CuAgRb2F6 (Fm-3m, no. 225) | DFT (PBE) | mean atomic volume 15.9 A^3/atom
silver chloride (AgCl) (P3m1, no. 156) | r2SCAN meta-GGA | mean atomic volume 23.8 A^3/atom; vs experimental value: AgCl (Fm-3m): volume 21.33 Å³/atom (diffraction)
Sb3O4Cl (P2/c, no. 13) | DFT (PBE) | mean atomic volume 19.2 A^3/atom
La2SbO2 (I4/mmm, no. 139) | HSE06 hybrid DFT | mean atomic volume 22.9 A^3/atom
AuNa2BO4 (P42/m, no. 84) | r2SCAN meta-GGA | mean atomic volume 11.5 A^3/atom
CuAu3S4 (C2/m) | r2SCAN+rVV10 | mean atomic volume 20.4 A^3/atom
NaLa2C3O9F (P-6m2, no. 187) | r2SCAN meta-GGA | mean atomic volume 12.2 A^3/atom
BeCl2 (I213) | r2SCAN0 | mean atomic volume 78.7 A^3/atom; vs experimental value: BeCl2 (Ibam): volume 22.58 Å³/atom (diffraction)